First-principles data

crystal & symmetry & system & functional & remark & highest Γ-point phonon frequency [1/cm] & lab value \\
\hline
Au4Cu4Ge & I4/mmm & - & MACE-MPA-0 (machine-learned potential) & without LO-TO splitting & 166 & - \\
Re2Co3Zn & P-3m1 & - & SevenNet-0 (machine-learned potential) & doubtful: this method may have relaxed the cell to another structure than the given one; without LO-TO splitting & 259 & - \\
ZrCo$_{6}$Pt$_{4}$Si$_{2}$ (zirconium cobalt platinum silicide) & P$\bar{6}$m2 & - & PET-OMat-S (machine-learned potential) & without LO-TO splitting & 317 & - \\
La$_{3}$Al$_{15}$Hf$_{5}$O$_{37}$ (lanthanum aluminum hafnium oxide) & Cc & - & PBEsol & doubtful: the cell isn't fully relaxed; without LO-TO splitting & 927 & - \\
MnCrP2 & P63/mmc & - & PET-OMat-S (machine-learned potential) & without LO-TO splitting & 446 & - \\
CaFe$_{2}$C$_{2}$ (calcium iron carbide) & I4/mmm & - & PET-OMat-S (machine-learned potential) & without LO-TO splitting & 605 & - \\
C$_{28}$H$_{16}$N$_{2}$ & C2/c & - & r2SCAN+D3(BJ) & doubtful: the cell isn't fully relaxed; without LO-TO splitting & 3214 & - \\
La6YSe8 & Fm-3m & - & HSE06 & without LO-TO splitting & 186 & - \\
NbAlRu & Pmma & - & PET-OMAD-S (machine-learned potential) & without LO-TO splitting & 353 & - \\
SrCoF6 & R-3m & - & PBEsol & doubtful; without LO-TO splitting & 614 & - \\
Co-Pd compound Co$_{3}$Pd$_{5}$ & P4/mmm & - & PBEsol & without LO-TO splitting & 252 & - \\
In-Bi compound In$_{2}$Bi & Fm$\bar{3}$m & - & PET-OMat-S (machine-learned potential) & without LO-TO splitting & 93 & - \\
BaRu$_{2}$SbP & I4mm & - & PBEsol & without LO-TO splitting & 368 & - \\
Co-In-Ag-Au compound Co$_{2}$InAg$_{3}$Au$_{4}$ & Amm2 & - & SevenNet-l3i5 (machine-learned potential) & not the ground state; without LO-TO splitting & 181 & - \\
Sr-Fe-Ga compound SrFe$_{2}$Ga$_{5}$ & Immm & - & PET-OMat-S (machine-learned potential) & without LO-TO splitting & 316 & - \\
K$_{5}$HBr$_{4}$ & R$\bar{3}$m & - & PBEsol & without LO-TO splitting & 607 & - \\
chromium diarsenide & P$\bar{6}$m2 & - & vdW-DF3-opt1 & without LO-TO splitting & 339 & - \\
Co$_{6}$In$_{2}$SnSb (cobalt indium tin antimonide) & P$\bar{6}$m2 & - & PET-OMat-S (machine-learned potential) & without LO-TO splitting & 274 & - \\
BiInSb$_{2}$Te$_{6}$ & Imm2 & - & PET-OMat-S (machine-learned potential) & without LO-TO splitting & 135 & - \\
Nb-Mo compound NbMo & Pm$\bar{3}$m & - & PET-OMAD-S (machine-learned potential) & without LO-TO splitting & 246 & - \\
U-Ni-Al compound UNi$_{4}$Al & F$\bar{4}$3m & - & HSE06 & without LO-TO splitting & 386 & - \\
Rb$_{2}$Sn$_{2}$O$_{3}$ (rubidium tin oxide) & R$\bar{3}$m & [1$\bar{1}$00], [0001] shear strain component = +2.4% & PBEsol & without LO-TO splitting & 674 & - \\
Ag$_{2}$Te$_{3}$ (silver telluride) & Fdd2 & - & PBEsol & without LO-TO splitting & 166 & - \\
PtPdZnGa & P4mm & - & PBEsol & without LO-TO splitting & 215 & - \\
Rb$_{2}$Cd$_{2}$SbBi & P4mm & - & PBEsol & without LO-TO splitting & 134 & - \\
Ge$_{2}$HfSiO$_{8}$ & Pmmm & - & MACE-MPA-0+D3(BJ) (machine-learned potential) & without LO-TO splitting & 869 & - \\
Cs$_{2}$NaMnClF$_{5}$ & I4mm & - & PET-OMat-S+D3(BJ) (machine-learned potential) & without LO-TO splitting & 507 & - \\
LaYTa$_{2}$O$_{8}$ (lanthanum yttrium tantalum oxide) & I$\bar{4}$ & - & MACE-MPA-0 (machine-learned potential) & without LO-TO splitting & 788 & - \\
TeAsI & P3m1 & - & vdW-DF & without LO-TO splitting & 196 & - \\
TiVCr2N4 & Pmmm & - & PET-OMat-S (machine-learned potential) & without LO-TO splitting & 585 & - \\
carbon dioxide & P4$_{2}$/mnm & 1 GPa & rVV10 & without LO-TO splitting & 2276 & CO2 (alpha-CO2 (cubic), Pa-3): highest zone-centre phonon = 2344 cm⁻¹ (film, 65 K, infrared transmission spectroscopy) \\
Ga6NP4As & P3m1 & - & GFN1-xTB (tight binding) & without LO-TO splitting & 414 & - \\